Computed values

GGA-PBEsol run on GaAlN2 in P4/mmm, (110) surface, 6.2 Å film finished: CBM depth below vacuum = 3.9 eV
GGA-PBEsol run on cadmium oxide (CdO), film with its surfaces parallel to the (001) planes, thickness ≈ 12 Å, Mg substituted for the outermost Cd finished: CBM depth below vacuum = 4.4 eV
PBE+D3(BJ) run on β-InSe, 2D slab, 3L finished: CBM depth below vacuum = 4.7 eV [measured: InSe (layered, R3m): electron affinity = 4.45 eV (few layers)]
optB88-vdW run on CdTe, (110) film, about 14 Å thick finished: CBM depth below vacuum = 4.1 eV
revPBE run on SrCO3 in Pnma, no. 62, (110) facet, film thickness 11.2 Å finished: CBM depth below vacuum = 2.0 eV
HSE06@PBE run on indium gallium aluminum phosphide (InGaAlP3) in P3m1, no. 156, (11-20) facet, film thickness 7.9 Å finished: CBM depth below vacuum = 3.9 eV
r2SCAN meta-GGA run on indium gallium selenide (In5GaSe6), 2D slab (remark: doubtful) finished: CBM depth below vacuum = 4.4 eV
SCAN run on indium iodide (InI) in Cmcm, no. 63, (010) facet, film thickness 6.2 Å finished: CBM depth below vacuum = 2.6 eV
LAK run on TiSiO4 in Imm2, no. 44, (110) facet, film thickness 9.7 Å finished: CBM depth below vacuum = 5.4 eV
WC run on zincblende GaAs, (110) facet, film thickness 6.0 Å finished: CBM depth below vacuum = 4.8 eV [measured: electron affinity = 4.07 eV (single crystal, (110) face, photoelectric threshold minus gap)]
PBE+D3(BJ) run on ordered As2S1.5Se1.5 in Cm, no. 8, 2D slab, 3L (remark: doubtful) finished: CBM depth below vacuum = 4.2 eV
GGA-PBE run on Si5C3Ge2 in C2, (100) surface, 15.3 Å film finished: CBM depth below vacuum = 4.3 eV
rev-vdW-DF2 run on orthorhombic LiInSe2, (010) facet, film thickness 4.2 Å finished: CBM depth below vacuum = 4.1 eV
DFT-LDA run on ordered Bi2Se0.5Te2.5 in P2/m, no. 10, 2D slab, 1L nanosheet finished: CBM depth below vacuum = 4.7 eV
GGA-PBEsol run on lithium carbide (LiC) in Immm, no. 71, (010) facet, film thickness 12.1 Å finished: CBM depth below vacuum = 3.6 eV
revPBE run on rutile HfO2 in P4_2/mnm, no. 136, (110) facet, film thickness 6.9 Å finished: CBM depth below vacuum = 3.2 eV [measured: HfO2 (phase not stated): electron affinity = 2.7 eV]